Calculated properties

As measured, Cs2CrO4 (Pnma) has a = 8.363, b = 6.226, c = 11.135 Å (diffraction, on the paper's own axes). DFT-r2SCAN gives Cs2CrO4 [Pnma] a length of lattice vector a of 8.452 angstrom, a lattice parameter b of 6.295 angstrom and a cell parameter along the c axis of 11.216 angstrom. As measured, Ag8GeS6 (Pna21) has a = 15.149, b = 7.476, c = 10.589 Å (diffraction, on the paper's own axes). r2SCAN0 gives argyrodite Ag8GeS6 a length of lattice vector a of 15.208 angstrom, a lattice parameter b of 7.511 angstrom and a cell parameter along the c axis of 10.641 angstrom. In experiments on NaLuS2 (R-3m), a = 3.891 Å (X-ray diffraction). B3LYP predicts that NaLuS2 [R-3m] has a length of lattice vector a of 3.942 angstrom and a cell parameter along the c axis of 20.140 angstrom. Experimentally, Sb2Te3 (R-3m) has a = 4.25 Å. DFT (LDA) gives rhombohedral Sb2Te3 a length of lattice vector a of 4.245 angstrom and a cell parameter along the c axis of 29.534 angstrom.